Calculated properties

Within MACE-MPA-0 (machine-learned potential), YLu5Al2O2 (space group I4/mmm) is found to have a polycrystalline shear wave velocity of 2.487 km s⁻¹ and an elastic Debye temperature θ_D of 299.9 K.

Measurements on unstrained VPt3 (Pm-3m) find a volume of 14.49 Å³/atom (diffraction). VPt3 (space group Pm-3m) (+1.5% uniaxial strain along [001]) was studied in CHGNet 0.3.0 (machine-learned potential), where its atomic volume equals 15.1 A^3/atom.

hexagonal ThTlInF6 (space group #174) (-1.5% (0001) biaxial strain) was studied in LAK, where its calculated energy gap equals 2.64 eV.

tetragonal TaRu2Co (space group #123) was studied in r2SCAN, where its N(E) within ~0.2 eV of E_F equals 1.029 states/eV per atom, its mean Fermi speed equals 4.091 10⁵ m/s, its free-carrier plasma energy averaged over all directions equals 6.479 eV, its unscreened plasma energy in the basal plane equals 6.480 eV, its c-axis unscreened plasma energy equals 6.479 eV and its mean ρ_0 × λ over crystal directions equals 5.924 10⁻¹⁶ Ω m².